{"formula": "Ta2RuPt", "sg": "I4/mmm", "xc": "PET-OMAD-S (machine-learned potential)", "remark": "without LO-TO splitting", "highest zone-center phonon frequency [cm-1]": 202}
{"formula": "NaTiS2 (sodium titanium disulfide)", "sg": "R-3m, #166", "xc": "PBEsol", "remark": "without LO-TO splitting", "highest zone-center phonon frequency [cm-1]": 397}
{"formula": "alpha-titanium", "xc": "PET-OMAD-S (machine-learned potential)", "remark": "without LO-TO splitting", "highest zone-center phonon frequency [cm-1]": 228}
{"formula": "orthorhombic iron diselenide", "case": "-2.4% biaxial strain in the (100) plane", "xc": "PBEsol", "remark": "without LO-TO splitting", "highest zone-center phonon frequency [cm-1]": 347}
{"formula": "KO (dipotassium peroxide)", "sg": "P6_3/mmc, #194", "xc": "PET-OMAD-S (machine-learned potential)", "remark": "without LO-TO splitting", "highest zone-center phonon frequency [cm-1]": 809, "observed": "KO (Cmce): highest zone-centre phonon = 762 cm⁻¹ (powder, Raman)"}
{"formula": "TaNbAg2", "sg": "P4/mmm", "xc": "PBEsol", "remark": "without LO-TO splitting", "highest zone-center phonon frequency [cm-1]": 200}
{"formula": "HgTe3Zn2", "sg": "I-4m2, #119", "xc": "Stillinger-Weber (force field)", "remark": "without LO-TO splitting", "highest zone-center phonon frequency [cm-1]": 270}
{"formula": "Hf3N4Zr", "sg": "Pm-3m, #221", "xc": "r2SCAN", "remark": "without LO-TO splitting", "highest zone-center phonon frequency [cm-1]": 526}